{"compound": "ScInN₂", "space_group": "P3m1, No. 156", "system": "1/1 SL", "method": "DFT (PBEsol)", "static dielectric constant": 13}
{"compound": "BaSrCa2N2Cl2", "space_group": "R3m", "system": "1 + 1 superlattice", "method": "DFT (PBE)", "static dielectric constant": 18}
{"compound": "anatase HfO₂", "method": "DFT (PBE)", "static dielectric constant": 13, "measured": "HfO2 (phase not stated): static permittivity = 25 (gate dielectric)"}
{"compound": "MoSTe", "space_group": "P6₃mc, No. 186", "method": "PBE+D3(BJ)", "static dielectric constant": 18}
{"compound": "marcasite FeS2", "space_group": "Pnnm", "method": "DFT (PBEsol)", "remark": "doubtful", "static dielectric constant": 27, "measured": "FeS2 (Pa-3): static permittivity = 24.11"}